Calculated properties

According to DFT (LDA), CoRu$_2$Ag (P4/mmm) (lattice parameters set to CoRu$_2$Cu values) has a DOS within ~0.2 eV of E$_F$ of 1.202 states/eV per atom, an avg. Fermi velocity v$_F$ of 3.272 10⁵ m/s, a spin polarization near E$_F$ of -15.61 % and a maximum spin magnetic moment on a single atom of 0.496 μ_B.
At the DFT-PBEsol level, Mn$_2$CuIn$_3$ (P4/mmm) shows a DOS within ~0.2 eV of E$_F$ of 0.490 states/eV per atom, a spin polarization near E$_F$ of -17.48 % and a maximum spin magnetic moment on a single atom of 3.036 μ_B.
According to PET-OMAD-S (machine-learned potential), TaTi$_3$C$_2$Ge$_2$ (Pmm2) (+0.8% [001] uniaxial strain) has a mean atomic volume of 14.0 Å³/atom.
According to SevenNet-l3i5 (machine-learned potential), Cs$_3$SO$_4$Cl (P-43m) has an E$_{form}$ of -1.79 eV/atom.
According to DFT-PBEsol, TiMoCo6 (P4/mmm) (P4/mmm order with 67% unlike pairs) has a calculated E$_g$ of 0.00 eV.
At the PET-OMat-S (machine-learned potential) level, Mo2Ir3Co3 (Pm) (remark: without LO-TO splitting) shows an ω$_{max}$(Γ) of 239 cm-1.
According to DFT-r2SCAN, Ca$_2$PdAu$_3$Cd$_2$ (P3m1) (lattice parameters set to Ca$_2$PdAu$_3$In$_2$ values) has a DOS within ~0.2 eV of E$_F$ of 0.354 states/eV per atom.
At the rVV10 level, C$_{14}$H$_{10}$Br$_2$ (P2$_1$/c) (pressurized to 0.5 GPa) shows a calculated E$_g$ of 3.12 eV.
At the DFT-PBEsol level, Ta$_2$V$_2$Cr$_7$FeMo$_4$ (I-42m) shows a mean atomic volume of 13.2 Å³/atom.
At the DFT-HSE06 level, Cd$_5$S$_2$Se$_3$ (I4/mmm) (-2.4% [001] uniaxial strain) shows a calculated lowest direct bandgap of 1.335 eV.
According to DFT-HSE06, TiO$_2$ (P6$_2$22) has a CBM effective mass of 1.13 mₑ. Measurements on TiO2 (anatase, I41/amd) find an electron mass of 1 m_e (approximate).
According to rigid-ion Morse (force field), Ba$_2$SrSn$_2$O$_7$ (I4/mmm) (pressurized to 5 GPa) has a mean atomic volume of 14.6 Å³/atom.
At the DFT-HSE06 level, C$_{15}$Bi$_2$O$_{15}$W$_3$ (P-1) (pressurized to 1.5 GPa) shows a calculated lowest direct bandgap of 2.712 eV.
At the vdW-DF-cx level, Pd$_5$Li$_2$Sb (I4/mmm) shows a DOS within ~0.2 eV of E$_F$ of 0.415 states/eV per atom.
At the DFT-PBEsol level, LaTaN$_2$O (Fmmm) ((001)-plane biaxial strain: +1.5%) shows a hole effective mass (harmonic mean over directions) of 0.300 mₑ, a strain energy per atom of 7.244 meV/atom and a mean biaxial stress (tension positive) of 6.046 GPa.
At the rev-vdW-DF2 level, Hf$_3$S$_5$Te (P3m1) ((0001)-plane biaxial strain: +1.2%) shows a DOS within ~0.2 eV of E$_F$ of 0.217 states/eV per atom, a strain energy per atom of 2.821 meV/atom and a mean biaxial stress (tension positive) of 1.598 GPa.
According to DFT-PBEsol, RbCuCoTe$_2$ (I-4m2) has a mean atomic volume of 25.0 Å³/atom.
According to DFT-r2SCAN, VPdGa (P6$_3$/mmc) (remark: not the ground state; doubtful) has a K$_0$ of 179 GPa.
According to DFT-HSE06, Mn$_4$GeC$_2$As (P-6m2) has a DOS within ~0.2 eV of E$_F$ of 0.372 states/eV per atom, a spin polarization near E$_F$ of 16.51 % and a maximum spin magnetic moment on a single atom of 3.713 μ_B.
According to DFT-r2SCAN, Co$_2$NiSn (P4/mmm) (remark: doubtful: it relaxed to a cell whose proportions differ from the given one's by over 8%) has a mean atomic volume of 13.1 Å³/atom.
According to DFT-r2SCAN, C14 TaCo$_2$ ((0001)-plane biaxial strain: -0.5%) has a mean atomic volume of 12.3 Å³/atom. In the lab, unstrained TaCo2 (Fd-3m) shows a volume of 12.59 Å³/atom (diffraction).
According to MVS, Cd$_2$Hg$_2$SSe$_3$ (P3m1) has a CBM effective mass of 0.12 mₑ.
At the DFT-r2SCAN level, CsCdIrCl$_6$ (P312) shows a K$_0$ of 19 GPa.
According to DFT-r2SCAN, Ba$_2$Zn$_7$Cd (P-4m2) (+2% [110] uniaxial strain) has a DOS within ~0.2 eV of E$_F$ of 0.649 states/eV per atom, a strain energy per atom of 0.014 meV/atom and a uniaxial stress (tension positive) of 0.132 GPa.